First-principles data

B₃N₂P (No. 44) | GFN1-xTB (tight binding) | volume: 7.8 Å³/atom
SnZnSeTe (No. 6) | RPBE | calculated band gap: 0.00 eV
GaInSb2 (P3m1) | DFT-LDA | elastic constant C44: 21.92 GPa
Li₃Ag₂ intermetallic (No. 123) | GGA-PBE | formation energy: -0.19 eV/atom
zinc bismuth aluminum sulfide ZnBiAlS₄ (No. 82) | DFT-LDA | density: 4.442 g/cm³ | mean distance to the nearest neighbour: 2.327 Å | lattice constant a: 5.240 Å | lattice constant c: 11.70 Å | mean distance from the Bi site to its 4 nearest neighbours: 2.675 Å
HfMo2N3 (P-6m2) | SevenNet-l3i5 (machine-learned potential) | shear modulus (Hill average): 100.8 GPa | Young's modulus (Hill average): 271.6 GPa | energy relative to the P-3m1 order: -8.966 meV/atom
In₂GaTe₂Se (No. 71), -3% [010] uniaxial strain | PET-MAD-S 1.6 (machine-learned potential) | volume: 26.6 Å³/atom
Be12Ti (I4/mmm), +2.25% biaxial strain in the (100) plane | GGA-PBE (remark: doubtful) | energy relative to the unstrained cell: 8.840 meV/atom
A-Gd₂O₃ | HSEsol (remark: doubtful: the k-points may have missed a band edge, or a crossing of bands) | calculated band gap: 5.49 eV; vs experimental value: Gd2O3 (Ia-3): band gap 5.4 eV (at an unstated temperature)
Al₅PAs₄ (No. 160), ε_biax = +3% in the (0001) plane | GFN1-xTB (tight binding) | volume: 22.5 Å³/atom
In2SeS (Pmn21) | PET-MAD-S 1.6 (machine-learned potential) (remark: doubtful: it relaxed to a cell whose proportions differ from the given one's by over 8%) | bulk modulus: 29 GPa
magnesium hafnium zirconium oxide Mg₂HfZrO₆ (No. 123) | revTPSS | hole mass (harmonic mean over directions): 1.604 m_e
ZrPdSn (F-43m), +1.5% biaxial strain in the (111) plane | MACE-MPA-0 (machine-learned potential) (remark: without LO-TO splitting) | highest zone-center phonon frequency: 172 cm-1
Al2PAs (R3m) | PET-OMat-S+D3(BJ) (machine-learned potential) (remark: without LO-TO splitting) | highest zone-center phonon frequency: 425 cm-1
KLuS2 (R-3m) | r²SCAN | volume: 24.7 Å³/atom; vs experimental value: volume 24.61 Å³/atom (301 K, diffraction)
CrTiTaN3 (P-3m1) | LAK (remark: doubtful: it includes the strain energy of another functional's geometry) | formation energy: -1.08 eV/atom